Computed values

sulvanite-type copper tantalum selenide
functional: r2SCANh
theoretical band gap: 2.42 eV
observed: band gap = 2.43 eV (powder, optical absorption)

B4Co5Sc2 (Pbam)
functional: r²SCAN
volume: 9.9 Å³/atom